First-principles data

Q: What does MACE-MPA-0 (machine-learned potential) give for CdMnSeTe (P3m1)?
A: The formation energy is -0.4 eV per atom.

Task: estimate the GGA-PBEsol result for SeTe2Zn3 (P-3m1).
Answer: formation energy -0.2 eV per atom

Q: What does rev-vdW-DF2 give for BaBrK3Se2 (P4/mmm)?
A: The formation energy is -1.5 eV per atom.

Task: estimate the DFT-LDA result for lithium metaniobate (R-3c) (remark: doubtful: it includes the strain energy of another functional's geometry).
Answer: formation energy -2.5 eV per atom
Measurements on LiNbO3 (R3c) find a formation enthalpy of -1338 kJ/mol.

Task: estimate the PET-OMat-S+D3(BJ) (machine-learned potential) result for ordered WSe1.25Te0.75 (Pm).
Answer: formation energy -0.4 eV per atom

Task: estimate the PET-OMAD-S (machine-learned potential) result for P4TlY3Zn (P-43m).
Answer: formation energy -0.8 eV per atom

Task: estimate the GGA-PBE result for Ni3Pd (Pmmn) (spins ferromagnetic).
Answer: formation energy 0.1 eV per atom

Q: What does GGA-PBEsol give for LuS2Ta (P-6m2)?
A: The formation energy is -1.1 eV per atom.

Q: What does MACE-MPA-0+D3(BJ) (machine-learned potential) give for K2TaNbO6 (P4/mmm)?
A: The formation energy is -2.8 eV per atom.

Task: estimate the MS2 result for ScAl2BSb4 (P3m1) (remark: doubtful: it includes the strain energy of another functional's geometry).
Answer: formation energy 0.1 eV per atom

Q: What does rSCAN give for GeHfO8Ti2 (Cm) (remark: doubtful: it includes the strain energy of another functional's geometry)?
A: The formation energy is -3.1 eV per atom.

Task: estimate the GGA-PBE result for GeSi5C6 (P3m1).
Answer: formation energy -0.2 eV per atom

Task: estimate the GGA-PBE result for tin antimonide (P4/mmm).
Answer: formation energy 0.0 eV per atom

Task: estimate the MACE-MPA-0 (machine-learned potential) result for La2O6SnZn (R-3).
Answer: formation energy -2.7 eV per atom

Task: estimate the SevenNet-l3i5 (machine-learned potential) result for NaCuO2 (Cmcm).
Answer: formation energy -1.0 eV per atom

Task: estimate the PET-OMat-S (machine-learned potential) result for Ni2Si2Th (I4/mmm).
Answer: formation energy -0.9 eV per atom

Task: estimate the GGA-PBEsol result for HfO8V3 (C222).
Answer: formation energy -2.7 eV per atom

Q: What does r2SCAN+rVV10 give for 1T-MoTe2 (P-3m1) (remark: doubtful: it includes the strain energy of another functional's geometry)?
A: The formation energy is -0.1 eV per atom.
As measured, MoTe2 (P21/m) has a formation enthalpy of -84 kJ/mol (powder, 298.15 K, quoted from O'Hare and Hope).

Q: What does GGA-PBE give for KYHf2O6 (P4/mmm)?
A: The formation energy is -3.2 eV per atom.

Q: What does DFT-LDA give for Ge2HfO6Sn (P4/mmm) (remark: doubtful: it includes the strain energy of another functional's geometry)?
A: The formation energy is -1.8 eV per atom.

Task: estimate the revPBE+D3 result for ZnSnH6 (Imma) (remark: doubtful: it includes the strain energy of another functional's geometry).
Answer: formation energy 0.4 eV per atom

Q: What does SevenNet-0 (machine-learned potential) give for ordered ZnS0.25Se0.75 (Pm)?
A: The formation energy is -0.7 eV per atom.

Q: What does MACE-MPA-0 (machine-learned potential) give for ordered Hf0.25Zr0.5Ti0.25S2 (I-42m)?
A: The formation energy is -1.2 eV per atom.

Task: estimate the RPBE result for Ni4TiPbO8 (F-43m) (remark: not the ground state; doubtful: it includes the strain energy of another functional's geometry).
Answer: formation energy -1.1 eV per atom